Calculated properties

Ru, substitutional gold impurity, 2.78% Au; r²SCAN+SOC; density of states N(E) averaged over approximately E_F ± 0.4 eV 0.768 states/eV per atom
wurtzite ZnS, (10-10) surface, 16.4 Å film; PBE; electron affinity χ 3.67 eV [observed: ZnS (phase not stated): electron affinity 3.8 eV]
Al2NP [R3m, rhombohedral], (11-20) surface, 8.6 Å film; r2SCAN; calculated lowest direct bandgap 1.372 eV
PtHfSi2 [Pmn21, orthorhombic], arsenic at the silicon position (next to 3 Hf, 4 Pt and 3 Si), 1 in 16; rev-vdW-DF2 (remark: doubtful: it includes the strain energy of another functional's geometry); substitution energy E_sub 0.78 eV
AuAsP2Se7 [C2, monoclinic], freestanding sheet, 2 layers; PBE+D3(BJ); average nearest-neighbor distance ⟨d_NN⟩ 2.251 Å; out-of-plane distance between the outermost atoms 9.565 Å; mean interlayer spacing ⟨d⟩ 5.862 Å
MoWS2Te2, freestanding sheet, under +2.4% of biaxial strain in its plane; r2SCAN; electron affinity χ 4.03 eV
Hf2CN [R-3m, rhombohedral], molybdenum at the hafnium position (next to 3 C and 3 N), under -0.5% of biaxial strain in the (0001) plane ({111} on the underlying cubic axes), 1 in 16; PBEsol; unit-cell parameter a 3.206 Å; unit-cell edge length c 31.39 Å; average nearest-neighbor distance at the 6-coordinate dopant site 2.270 Å; relative variation of the volume per atom -0.552 %
Ti2N [I41/amd]; LDA; unit-cell parameter a 4.076 Å; unit-cell edge length c 8.704 Å; density 5.042 g cm⁻³; average nearest-neighbor distance ⟨d_NN⟩ 2.015 Å; closest atom–atom distance 2.015 Å [observed: a = 4.149, c = 8.786 Å (powder neutron diffraction); Ti2N (P42/mnm): density 4.913 g/cm³ (X-ray density)]
GaAlTi2O6 [R3, rhombohedral]; PBEsol; density 4.891 g cm⁻³; average nearest-neighbor distance ⟨d_NN⟩ 1.917 Å; unit-cell parameter a 5.015 Å; unit-cell edge length c 13.49 Å; average distance from Al to its 6 nearest neighbors 1.931 Å; average distance from Ga to its 6 nearest neighbors 2.031 Å
L1₁-ordered CuPt, neutral copper vacancy defect, 32-atom cell; PBEsol; average outward movement of the atoms coordinating the defect site -0.020 Å; maximum change in position of a host atom 0.024 Å
Sb2Te3 [R-3m, rhombohedral], freestanding sheet, 1 layer; revPBE+D3(BJ); valence band maximum below the vacuum level 4.79 eV
Ga3As2P [I-4m2, tetragonal], (100) surface, 10.0 Å film; PBE; electron affinity χ 4.14 eV
Sc5InN6 [C2/m]; SevenNet-0 (machine-learned potential); formation energy per atom -1.60 eV atom⁻¹
GeSb2Se4, As substituting for Se (next to 3 Ge) in a sheet, 1 in 16; PBEsol (remark: doubtful); work function φ 5.18 eV
Nb6Si2CN3 [Amm2, orthorhombic]; r2SCAN; formation energy per atom -0.48 eV atom⁻¹
GeSnO4 [P21/c], neutral Li interstitial, 36-atom cell, from the pure elements; PBE; formation enthalpy -1.19 eV
Mg3CdMn2O6 [Cm]; PBEsol; formation energy per atom -1.93 eV atom⁻¹
ordered In0.5Al0.5P [P-4m2, tetragonal], tin at the aluminum position, 1 in 8; PW91; calculated largest eigenvalue gap in the neighborhood of the Fermi level 1.427 eV; calculated E_gap (HOMO-LUMO) 0.000 eV [observed: In0.5Al0.5P (alloy, F-43m): smallest direct gap 2.69 eV (film, 5 K)]
güggenite (Cu2MgO3); PBE; net magnetic moment μ 0.01 μB per atom
TiCoSi [Pnma], (010) surface, 5.5 Å film; PBE; work function φ 4.46 eV
2H-NbLiS2 [P63/mmc, hexagonal], neutral niobium vacancy defect, 32-atom cell; PBEsol (remark: doubtful); net μ_spin per cell 0.068 μ_B; largest single-site spin moment (m_max) 0.012 μ_B
orthorhombic GeS [Pnma], sheet, 1 layer; LDA; calculated bandgap 1.21 eV [observed: GeS (Pnma): band gap 1.6 eV (nanostructure, 60 layers, absorption edge)]
GaFe3 [P4/mmm, tetragonal], tin at the gallium position, under -0.75% of biaxial strain in the (001) plane, 1 in 8; PBEsol; substitution energy E_sub 0.87 eV
ordered InSe0.75S0.25 [Pm, monoclinic]; PBE+D3(BJ); m_e* 0.09 m_0